compound; symmetry; expt.; method; V/N [A^3/atom]
LiNiRuO4; C2; -; r²SCAN+U; 10.4
trigonal Lu2IrO6; P312, #149; -; r2SCAN; 12.8
monoclinic K2PbO2 (potassium plumbite); Cm, #8; -; HSE06+D3; 21.0
tetragonal CdIn2Se4 (cadmium indium selenide); I-42m, #121; -; HSE06+D3; 27.5
rhombohedral PbSnO3 (lead metastannate); R-3, #148; PbSnO3 (Fd-3m): volume = 15.39 Å³/atom (diffraction); r2SCAN; 17.4
P2SeS2; Cm; -; r2SCAN; 28.9
orthorhombic CaPdIn4; Cmcm, #63; -; r2SCAN; 23.6
MnNb2O6; R3; MnNb2O6 (Pbcn): volume = 11.73 Å³/atom (diffraction); PBE; 12.8
monoclinic Rb3Co2O5; Cm, #8; -; r²SCAN+U; 22.1
rhombohedral CdHfF6; R-3, #148; -; r²SCAN+U; 17.2
GdRh2Zn; Fm-3m; -; r2SCAN; 16.7
tetragonal Y5Mg3H6; P4mm, #99; -; r2SCAN; 17.1